## AlNiO<sub>3</sub> (aluminum nickel oxide) in R3c, No. 161
r²SCAN results
volume: 8.7 Å³ per atom

## TaI<sub>3</sub>Br in C2/m, No. 12
LDA results
volume: 31.1 Å³ per atom

## intermetallic HfRh<sub>5</sub> in Cmmm, No. 65
PET-OMAD-S (machine-learned potential) results
volume: 14.3 Å³ per atom

## intermetallic YCdAl<sub>4</sub> in F-43m, No. 216
mBEEF results
volume: 19.7 Å³ per atom

## Rb2TeSeS4 in P1
PET-OMat-S (machine-learned potential) results
volume: 33.1 Å³ per atom

## AlB2-type CrB2 in P6/mmm, -1% uniaxial strain along [0001]
SevenNet-l3i5 (machine-learned potential) results
volume: 7.6 Å³ per atom
measured: unstrained CrB2 (P6/mmm): volume = 7.82 Å³/atom (diffraction)

## TaSe<sub>5</sub> (tantalum selenide) in Cmcm, No. 63, P = 4.5 GPa
r2SCAN+D3(BJ) results
volume: 21.4 Å³ per atom

## ZrPdSi (zirconium palladium silicide) in Pnma, No. 62
LDA results
volume: 15.8 Å³ per atom

## Mn<sub>2</sub>S<sub>3</sub> (manganese sulfide) in R-3c, No. 167, P = 1.5 GPa
MACE-MPA-0 (machine-learned potential) results
volume: 15.5 Å³ per atom

## Ti<sub>4</sub>InPbN<sub>2</sub> (titanium indium lead nitride) in P-6m2, No. 187, under biaxial strain of -3.6% in the (0001) plane
r2SCAN-L results
volume: 14.4 Å³ per atom

## Pb<sub>4</sub>Se<sub>3</sub>Te in P2/c, No. 13
PBEsol results
volume: 29.7 Å³ per atom

## intermetallic MnAl<sub>12</sub> in Im-3, No. 204, +1.5% [111] uniaxial strain
MACE-MPA-0 (machine-learned potential) results
volume: 15.9 Å³ per atom

## Na<sub>2</sub>TiN<sub>2</sub> (sodium titanium nitride) in P-3m1, No. 164
r2SCAN+SOC results
volume: 15.0 Å³ per atom

## C<sub>5</sub>H<sub>10</sub>N<sub>2</sub>O<sub>7</sub>P<sub>2</sub> in P-1, No. 2, P = 2 GPa
PET-MAD-S 1.6+D3(BJ) (machine-learned potential) results
volume: 8.3 Å³ per atom
measured: C5H10N2O7P2 (P-1) at ambient pressure: volume = 9.14 Å³/atom (298 K, diffraction)

## layered perovskite Sr<sub>2</sub>VO<sub>4</sub>, under biaxial strain of -0.75% in the (001) plane
CHGNet 0.3.0 (machine-learned potential) results
volume: 13.6 Å³ per atom
measured: unstrained Sr2VO4 (I4/mmm): volume = 13.22 Å³/atom (diffraction)

## FrKScAgCl<sub>6</sub> in F-43m, No. 216
HSE06 results
volume: 29.0 Å³ per atom